First-principles data

According to LDA, β-Si3N4 [P63/m] has a formation enthalpy of -1.47 eV per atom. Experimentally, it has a formation enthalpy of -828 kJ/mol (powder, 298.15 K, fluorine combustion calorimetry). At the PBE level, As₃PTlY₃Zn [R3m, No. 160] shows a formation enthalpy of -0.79 eV per atom. At the MACE-MPA-0 (machine-learned potential) level, BiSbTe3 [P2/m] (remark: doubtful: it includes the strain energy of another functional's geometry) shows a formation enthalpy of -0.21 eV per atom. At the PBE level, α-quartz O₂Si [P3₂21, No. 154] (remark: doubtful: it includes the strain energy of another functional's geometry) shows a formation enthalpy of -2.68 eV per atom. Experiment gives it a formation enthalpy of -3.144 eV/atom (α-quartz, rotating-bomb calorimetry). According to r2SCAN, Pr2O3 [P-3m1] has a formation enthalpy of -3.79 eV per atom. Experiment gives it a formation enthalpy of -432.5 kcal/mol (hexagonal, 298 K). According to PET-OMat-S (machine-learned potential), Co2NiCu2 [P3m1] has a formation enthalpy of 0.03 eV per atom. According to LDA, Hf2TiC3 [P2/m] (remark: doubtful: it includes the strain energy of another functional's geometry) has a formation enthalpy of -0.93 eV per atom. According to PBEsol, SeO3 [Pnma] (remark: doubtful: it includes the strain energy of another functional's geometry) has a formation enthalpy of -0.24 eV per atom. As measured, SeO3 (P-421c) has a formation enthalpy of -166.9 kJ/mol (298 K).